With DFT-r2SCAN, we obtain for monoclinic Ba2IrCuS4O2 [C2/m] (remark: doubtful: it includes the strain energy of another functional's geometry) a formation energy of -1.2 eV per atom. Calculations on C substituting for B in CaPt3B [P-6m2] (1 in 6) with DFT-r2SCAN yield a density of states within about 0.4 eV of the Fermi level of 0.237 states/eV per atom. With DFT-PBEsol, we obtain for Nb2NiAl3 [P63/mmc] a density of states within about 0.4 eV of the Fermi level of 0.485 states/eV per atom, a shear modulus (Hill average) of 113.3 GPa, a Young's modulus (Hill average) of 277.4 GPa, an elastic constant C11 of 316.8 GPa, an elastic constant C12 of 70.63 GPa and an elastic constant C13 of 106.0 GPa. With DFT-PBEsol, we obtain for orthorhombic ZnGeSbP [I212121] a transverse speed of sound in a polycrystal of 2.622 km/s and an elastic Debye temperature of 302.8 K. With DFT-r2SCAN, we obtain for monoclinic Co8Pt3(1 0 0) surface [C2/m] (3.9 Å thick) a density of states within about 0.2 eV of the Fermi level of 0.857 states/eV per atom, a spin polarisation near the Fermi level of -62.78 % and a largest spin moment on one atom of 2.164 μB. Calculations on a neutral nitrogen-site vacancy (V_N) (next to 1 Cr, 1 Ti and 4 Zr) in tetragonal Zr2Ti2CrN5 [I4/mmm] (calculated in a cell of 50 atoms) with PBEsol+DMFT yield a largest lasting moment of a d shell in the paramagnet of 3.493 μB and a largest instantaneous moment of a d shell of 3.728 μB. With r2SCAN+D4, we obtain for monoclinic BiIn2SbTe6 [Pm] a volume of 33 Å³ per atom. Calculations on cubic SmN [Fm-3m] with r2SCAN+SOC yield a net magnetic moment of 2.5 μB per atom. Experimentally, SmN (Fm-3m) has a net moment of 0.0175 μB/atom (roughly, with spin and orbital parts nearly cancelling). Calculations on neutral cobalt on the manganese site (Co_Mn) in cubic MnRhCoZn [F-43m] (32-site supercell, all Δμ = 0 relative to the elemental phases) with MACE-MPA-0 (machine-learned potential) yield a formation energy of 0.6 eV. Calculations on orthorhombic RbTlAu2I4(0 0 1) surface [I222] (8.7 Å thick) with HISS+SOC yield a calculated band gap of 3.5 eV. Calculations on substitutional rhodium on the selenium site (Rh_Se) in β-GaSe [P63/mmc] (1/16 substitution) with r2SCAN+rVV10 (remark: doubtful: it includes the strain energy of another functional's geometry) yield a substitution energy of 3.0 eV. With DFT-r2SCAN, we obtain for a sheet of NbCr2Se6 a density of states within about 0.4 eV of the Fermi level of 0.310 states/eV per atom, a spin polarisation near the Fermi level of 36.84 % and a largest spin moment on one atom of 2.606 μB. With DFT-r2SCAN, we obtain for trigonal Cs3Cl2Br(11-20) surface [P-3m1] (12.4 Å thick) an electron affinity of 0.9 eV. With DFT (LDA), we obtain for a (111) film of CoPt3 (about 11 Å thick, with Fe for the outermost Co) a calculated band gap of 0.0 eV. Calculations on the (110) surface of half-Heusler ScNiBi [F-43m] (8.7 Å film) with DFT (LDA) yield an ionization potential of 4.0 eV. Calculations on a neutral Ta vacancy (4-fold site) in Ta4SiC2 [Cmcm] (42-atom cell, from the pure elements) with DFT-HSE06 (remark: doubtful: it includes the strain energy of another functional's geometry) yield a formation energy of 4.0 eV. With SCAN+rVV10, we obtain for a neutral H interstitial in KLuO2 [P63/mmc] (32-atom cell) a net spin moment of the cell of 1 μB and a largest spin moment on one atom of 0.125 μB. With DFT-PBEsol, we obtain for the (010) surface of TiW2NbO8 [Cmm2] (10.3 Å film) a work function of 4.3 eV. With DFT-HSE06, we obtain for hexagonal Zr4C2TeSe [P-6m2] (remark: doubtful: it includes the strain energy of another functional's geometry) a formation energy of -1.2 eV per atom. With DFT-PBEsol, we obtain for neutral germanium on the ruthenium site (Ge_Ru) in rhombohedral RuCo3Ge3Si [R3] (32-site supercell, all Δμ = 0 relative to the elemental phases) a formation energy of 2.9 eV. Calculations on tetragonal KNaSmTaO5 [P4/nmm] with DFT-r2SCAN yield a largest spin moment on one atom of 5.009 μB. Calculations on substitutional cadmium on the copper site (Cd_Cu) in rhombohedral CuInSi2O6 [R3] (1/4 substitution) with TASK yield a calculated widest gap near the Fermi level of 0.715 eV and a calculated gap between filled and empty levels of 0.000 eV. With PET-OMat-S (machine-learned potential), we obtain for Ca2MnN3 [P-1] a volume of 14 Å³ per atom. Calculations on substitutional chlorine on the tellurium site (Cl_Te) (site 1 of 4) in trigonal Mo4S3SeTe4 [P3m1] (1/12 substitution) with r2SCAN+rVV10 yield a substitution energy of -0.5 eV. With DFT-r2SCAN, we obtain for BaFeO6I [P312] (remark: not the ground state) a mean electron effective mass of 1.13 electron masses. Calculations on tetragonal ScZr4Ru5(1 1 0) surface [P4/mmm] (6.8 Å thick) with DFT-PBEsol yield a work function of 4.4 eV. With DFT-PBEsol, we obtain for the (0001) surface of Au7In6Sb2 [P-3m1] (18.7 Å film) (remark: doubtful) a density of states within about 0.2 eV of the Fermi level of 0.392 states/eV per atom. With DFT-PBEsol, we obtain for a neutral silver-site vacancy (V_Ag) (next to 2 Ag and 11 Co) in monoclinic Co5NiAg2 [Cm] (24-site supercell, all Δμ = 0 relative to the elemental phases) a formation energy of 1.1 eV. With optB88-vdW, we obtain for W6Se3S [Amm2] (remark: doubtful: it includes the strain energy of another functional's geometry) an energy of mixing from W3S2 and W3Se2 in the I4/mmm structure of 32.23 meV/atom. With r2SCAN+rVV10, we obtain for alpha-TeVO4(0 0 1) surface [P21/c] (18.1 Å thick) an electron affinity of 4.5 eV. With DFT-HSE06, we obtain for monoclinic ordered In0.5Ga0.5S [P21/m] a shortest distance between two atoms of 2.190 Å. With DFT-HSE06, we obtain for hexagonal ScSb(11-20) surface [P63/mmc] (8.2 Å thick) a calculated band gap of 0.3 eV.